Calculated properties

| formula | space group | case | functional | remark | result | lab value |
|---|---|---|---|---|---|---|
| HfCoNi2Si4 | Pm | +2% uniaxial strain along [100], other dimensions held | LAK | - | N(E) within ~0.2 eV of EF 0.398 states/eV per atom | - |
| 1T-platinum diselenide | P-3m1 | external pressure of 1 GPa | PBE+D3(BJ) | - | N(E) within ~0.2 eV of EF 0.241 states/eV per atom; average vF 4.810 10⁵ m/s; Drude plasma energy ħω_p averaged over directions 3.058 eV; Drude plasma frequency for light polarized in the basal plane 3.219 eV; bare c-axis plasma frequency ωp,c 2.707 eV; ρ0λ averaged over transport directions 27.59 10⁻¹⁶ Ω m² | PtSe2 (P-3m1): plasma energy 1.09 eV (in the basal plane, at 10 K, from infrared reflectivity, on a single crystal); PtSe2 (P-3m1) at ambient pressure: plasma energy 1.09 eV (in the basal plane, 10 K, Drude-Lorentz fit to infrared conductivity) |
| PdNiSi2 | Pmc21 | - | DFT-PBEsol | - | N(E) within ~0.2 eV of EF 0.275 states/eV per atom | - |
| orthorhombic PtNiAgCu₅ | Pmm2 | uniaxial [001] strain of +0.75% | DFT-PBEsol | - | N(E) within ~0.2 eV of EF 0.474 states/eV per atom; E_strain 0.186 meV atom⁻¹; uniaxial tensile stress (negative in compression) 0.610 GPa | - |
| NbO2 | I41/amd | -1% uniaxial strain along [110] | DFT (r2SCAN) | - | N(E) within ~0.2 eV of EF 0.235 states/eV per atom; E_strain 0.971 meV atom⁻¹; uniaxial tensile stress (negative in compression) -2.473 GPa | - |
| HfZrNbN3 | I4mm | +0.8% biaxial strain in the (001) plane | DFT-PBE | - | N(E) within ~0.2 eV of EF 0.361 states/eV per atom; E_strain 2.837 meV atom⁻¹; average in-plane stress (σxx + σyy)/2 (tensile > 0) 4.997 GPa | - |
| orthorhombic Ta₂Nb₂AsP₃ | Pmm2 | - | LDA (VWN) | doubtful: the k-mesh, or the interpolation on it, may be too coarse | N(E) within ~0.2 eV of EF 0.125 states/eV per atom | - |
| alpha-tin | Fd-3m | uniaxial [001] strain of +0.8% | PW91 | - | N(E) within ~0.2 eV of EF 0.065 states/eV per atom | - |
| cubic FeCo₂Si | Fm-3m | - | DFT-PBEsol | doubtful | N(E) within ~0.2 eV of EF 0.858 states/eV per atom; spin polarization ratio near the Fermi energy -56.21 % | - |
| tetragonal NiAg₃ | I4/mmm | - | DFT-PBEsol | doubtful | N(E) within ~0.2 eV of EF 0.515 states/eV per atom | - |
| titanium diselenide | - | two-dimensional crystal | DFT-PBEsol | - | N(E) within ~0.2 eV of EF 0.310 states/eV per atom | - |
| tetragonal Mg₂PbPBr₃ | P4/mmm | - | DFT (LDA) | - | N(E) within ~0.2 eV of EF 0.132 states/eV per atom | - |
| Mn3FePd3Ni | Imm2 | +3% uniaxial strain along [100] | DFT-PBEsol | not the ground state | N(E) within ~0.2 eV of EF 0.841 states/eV per atom; spin polarization ratio near the Fermi energy -63.26 %; largest on-site spin moment 3.684 μ_B; E_strain 3.469 meV atom⁻¹; uniaxial tensile stress (negative in compression) 2.943 GPa | - |
| L12 Pt3Pb | Pm-3m | - | PW91 | - | N(E) within ~0.2 eV of EF 0.291 states/eV per atom; modulus of rigidity (Hill average) 44.75 GPa; Hill-averaged Young's modulus 123.5 GPa; single-crystal elastic constant C11 211.6 GPa; single-crystal elastic constant C12 149.9 GPa; single-crystal elastic constant C44 57.40 GPa | - |
| Hg2In | I4/mmm | - | DFT-PBE | - | N(E) within ~0.2 eV of EF 0.348 states/eV per atom; average vF 12.94 10⁵ m/s | - |
| ε-Cu₃Sn | Pmmn | ε_biax = -1.2% in the (001) plane | r2SCAN+rVV10 | - | N(E) within ~0.2 eV of EF 0.254 states/eV per atom; E_strain 2.267 meV atom⁻¹; average in-plane stress (σxx + σyy)/2 (tensile > 0) -2.026 GPa | - |
| hexagonal MoNbN₂ | P-6m2 | - | DFT (LDA) | - | N(E) within ~0.2 eV of EF 0.462 states/eV per atom; average vF 3.819 10⁵ m/s | - |
| tetragonal La₂PdCuSb₄ | P-4m2 | +1.5% shear, axes [110] and [001] | DFT-PBEsol | - | N(E) within ~0.2 eV of EF 0.438 states/eV per atom; E_strain 0.507 meV atom⁻¹; shear stress 0.447 GPa | - |
| orthorhombic Ni₂GeSi | Pmc2₁ | under uniaxial strain of +3% in the [100] direction, other dimensions fixed | DFT-PBEsol | - | N(E) within ~0.2 eV of EF 0.274 states/eV per atom; E_strain 7.484 meV atom⁻¹; uniaxial tensile stress (negative in compression) 6.288 GPa | - |
| tetragonal VFe₅Co₄ | P4/mmm | - | DFT (r2SCAN) | doubtful | N(E) within ~0.2 eV of EF 0.469 states/eV per atom; spin polarization ratio near the Fermi energy -24.82 %; largest on-site spin moment 3.005 μ_B | - |
| trigonal CSi₃ | P3m1 | uniaxial [0001] strain of +0.5% | DFT-PBEsol | - | N(E) within ~0.2 eV of EF 0.254 states/eV per atom; average vF 5.777 10⁵ m/s; E_strain 0.384 meV atom⁻¹; uniaxial tensile stress (negative in compression) 1.114 GPa | - |
| hexagonal CrPCl | P-6m2 | external pressure of 4 GPa | r2SCAN+rVV10 | - | N(E) within ~0.2 eV of EF 0.807 states/eV per atom; spin polarization ratio near the Fermi energy 58.74 %; largest on-site spin moment 3.829 μ_B | - |
| InAlPBi | R3m | - | DFT (LDA) | doubtful | N(E) within ~0.2 eV of EF 0.022 states/eV per atom | - |
| β-dimolybdenum nitride | - | uniaxial [001] strain of -1% | DFT (LDA) | - | N(E) within ~0.2 eV of EF 0.656 states/eV per atom; E_strain 1.212 meV atom⁻¹; uniaxial tensile stress (negative in compression) -3.192 GPa | - |
| trigonal Cd₃SeTe₂ | P-3m1 | - | WC | - | N(E) within ~0.2 eV of EF 0.340 states/eV per atom | - |
| hexagonal WVSe₄ | P-6m2 | - | PBE+D3(BJ) | - | N(E) within ~0.2 eV of EF 0.256 states/eV per atom; spin polarization ratio near the Fermi energy -30.27 %; largest on-site spin moment 0.844 μ_B | - |
| CoNiSi2 | Pmc21 | - | DFT-PBE | - | N(E) within ~0.2 eV of EF 0.344 states/eV per atom | - |
| cubic tantalum | Im-3m | ε_biax = +1.5% in the (110) plane | optB88-vdW | - | N(E) within ~0.2 eV of EF 1.417 states/eV per atom; average vF 5.702 10⁵ m/s; average in-plane stress (σxx + σyy)/2 (tensile > 0) 3.565 GPa | - |
| C15 RbBi₂ | - | - | revPBE | doubtful | N(E) within ~0.2 eV of EF 0.655 states/eV per atom | - |
| cubic perovskite SrNbO₃ | - | ε_biax = +0.5% in the (001) plane | DFT-PBE | - | N(E) within ~0.2 eV of EF 0.254 states/eV per atom; E_strain 0.604 meV atom⁻¹; average in-plane stress (σxx + σyy)/2 (tensile > 0) 1.724 GPa | - |
| orthorhombic W₂MoCrC₄ | Pmm2 | - | DFT-PBEsol | - | N(E) within ~0.2 eV of EF 0.219 states/eV per atom | - |
| tetragonal ZrAl | P4/mmm | - | revTPSS | - | N(E) within ~0.2 eV of EF 0.741 states/eV per atom; average vF 4.913 10⁵ m/s | - |